Simulation summary

r2SCAN gives ZrCuO₃ (No. 2) a calculated least direct gap of 0.32 eV.
r2SCAN+rVV10 gives Al₂Te₃ (No. 12) (no spin) a calculated least direct gap of 0.34 eV. Measurements on Al2Te3 (wurtzite, P63mc) find an optical gap of 2.2 eV (300 K).
r2SCAN gives Sc₃CuO₅ (No. 194) a calculated least direct gap of 1.92 eV.
HSE06 gives RuBaF₅ (No. 14) a calculated least direct gap of 1.89 eV.
HSE06 predicts that SrCaCoN2 (C2/m) has a calculated least direct gap of 1.99 eV.
HSE06 predicts that V₂O₅ (No. 62) has a calculated least direct gap of 3.21 eV. As measured, V2O5 (Pmmn) has a smallest direct gap of 2.3 eV (powder, diffuse reflectance).
HSE06 predicts that AlPS4 (I-4) has a calculated least direct gap of 3.77 eV.
r2SCAN+rVV10 gives BiSiTe₃ (No. 148) a calculated least direct gap of 1.02 eV. Experiment gives it a band gap of 0.25 eV (infrared absorption edge).
r2SCAN+U predicts that RuCrO₄ (No. 13) has a calculated least direct gap of 0.54 eV.
r2SCAN+U predicts that W₂TiO₆ (No. 58) has a calculated least direct gap of 1.01 eV.
HSE06 gives K2RuTaO6 (Cmmm) a calculated least direct gap of 2.32 eV.
r2SCAN+rVV10 gives NiScAlS4 (Imma) a calculated least direct gap of 1.54 eV.
HSE06 gives Sc₂Se₃ (No. 167) a calculated least direct gap of 2.14 eV. Experiment gives Sc2Se3 (Fddd) a band gap of 2.13 eV.
HSE06 predicts that Ge₃N₄ (No. 220) has a calculated least direct gap of 3.46 eV and a calculated band gap with spin-orbit coupling of 3.42 eV.
r2SCAN0 predicts that α-B₂O₃ has a calculated least direct gap of 10.17 eV, a density of 2.57 g/cm³ and an energy above competing phases of -1962 meV/atom. Experiment gives B2O3 (P3121) a density of 2.56 g/cm³ (B2O3-I (hexagonal)).
HSE06 gives CdZn4Te5 (I-4) a calculated least direct gap of 2.06 eV.